crystal, space group, system, method, V/N [Å^3/atom], experimental value
CGeOSn, P3m1, -, MACE-MPA-0 (machine-learned potential), 16.8, -
NbW2TiSe8, Pmm2, -, r²SCAN+rVV10, 21.5, -
IrCo3, R-3m, -, GGA-PBE, 12.2, -
CuIn2PS2, I-4m2, -, PET-OMat-S (machine-learned potential), 23.2, -
Ga5Al3As4Sb4, Cm, -1% uniaxial strain along [100], SevenNet-l3i5 (machine-learned potential), 26.6, -
ilmenite-type NaNbO3, R-3, +1% [11-20] uniaxial strain, PET-OMat-S (machine-learned potential), 13.6, unstrained NaNbO3 (R-3): volume 12.83 Å³/atom (diffraction)
As2Mg3NiO9, C2/m, -, PBE+U, 12.4, -
collapsed tetragonal As2CaFe2, I4/mmm, -, WC, 16.0, -
GaInN2, P3m1, -, GFN1-xTB (tight binding), 15.0, -
CuGa6Ir, P-6m2, under 4 GPa, PET-MAD-S 1.6 (machine-learned potential), 15.5, -
As, R-3m, -, GGA-PBE, 20.4, As (Cmce): volume 22.13 Å³/atom (diffraction)
C4Ti3W, R-3m, "biaxial ε∥ = -0.8%, (10-10) plane", PET-OMAD-S (machine-learned potential), 9.8, -
VNbC2, P-6m2, -1.5% biaxial strain in the (0001) plane, GGA-PBE, 10.3, -
AlAs2Ga, Pmc2_1, -, GGA-PBEsol, 23.0, -
BiIn3O6, R3, "biaxial ε∥ = +1%, (0001) plane", GGA-PBEsol, 13.6, -
CuO2, Fd-3m, -, MACE-MPA-0 (machine-learned potential), 11.6, CuO2 (Fmmm): volume 18.93 Å³/atom (diffraction)
Ag2Br3, R-3c, -, GGA-PBEsol, 25.2, -
CoFe, Imma, "biaxial ε∥ = +0.8%, (001) plane", MACE-MPA-0 (machine-learned potential), 11.7, unstrained CoFe (Pm-3m): volume 11.66 Å³/atom (diffraction)
WC-type SZr, -, -, PET-OMat-S (machine-learned potential), 17.9, SZr (P4/nmm): volume 19.88 Å³/atom (diffraction)
C6Si5Sn, Cm, "biaxial ε∥ = +2.4%, (001) plane", PET-OMAD-S (machine-learned potential), 11.5, -
Al2GaInO6, Cm, -, GGA-PBEsol, 10.8, -
BaSrZnAs2, P3m1, -, GGA-PBE, 30.6, -
RhCo4Ag, P-6, +1.5% biaxial strain in the (10-10) plane, MACE-MPA-0 (machine-learned potential), 13.1, -
Cu2O10Se2Tl, C2/m, "biaxial ε∥ = +1.5%, (001) plane", LDA, 13.4, -
CuPt, P-6m2, -, GGA-PBEsol, 13.5, -
PbGe7, P3m1, -, GGA-PBEsol, 24.8, -
Cu2O3Sr, Cmmm, "biaxial ε∥ = -1%, (001) plane", GGA-PBE, 13.5, -
CoFe2Ni3Pd2, C2/m, -, GGA-PBEsol, 11.8, -
Fe3Li2O8Te, P6_3mc, -, SevenNet-0 (machine-learned potential), 11.1, -
AlGa3P3Sb, P3m1, -, SCAN, 22.4, -
CuH2InO2, C2, under 12 GPa, GGA-PBEsol, 9.3, -
DyFe4Lu, F-43m, -, MACE-MPA-0 (machine-learned potential), 15.8, -